Simulation summary

Within r2SCAN, HfSnF$_6$ (No. 225) is found to have a volume per atom of 21.3 A^3/atom.
Within r²SCAN+rVV10, Cs$_3$OI (No. 194) is found to have a volume per atom of 38.9 A^3/atom.
Within r2SCAN, TaReSi (Ima2) is found to have a volume per atom of 14.9 A^3/atom.
Within r²SCAN+rVV10, Li$_3$TeSe$_3$Cl (No. 160) is found to have a volume per atom of 25.3 A^3/atom.
Within r2SCAN, MgZn$_3$O$_4$ (No. 221) is found to have a volume per atom of 9.6 A^3/atom.
Ba3AlF9 (Pnma) was studied in r2SCAN, where its volume per atom equals 15.9 A^3/atom. Measurements on it find a volume of 16.03 Å³/atom (diffraction).
Ba$_2$SrY$_2$Cu$_2$PtO$_{10}$ (No. 12) was studied in r²SCAN+U+rVV10, where its volume per atom equals 13.8 A^3/atom.
Ca6FeSb2 (P-62m) was studied in r2SCAN, where its volume per atom equals 31.3 A^3/atom.
Within HSE06+D3, AgZnInSe$_3$ (No. 8) is found to have a volume per atom of 25.2 A^3/atom.
Within r2SCAN, TiNiAs (No. 62) is found to have a volume per atom of 13.6 A^3/atom.
Within r2SCAN, Hf$_4$IrAg (No. 123) is found to have a volume per atom of 19.6 A^3/atom.
BaRuO4 (P21/c) was studied in r2SCAN, where its volume per atom equals 17.2 A^3/atom.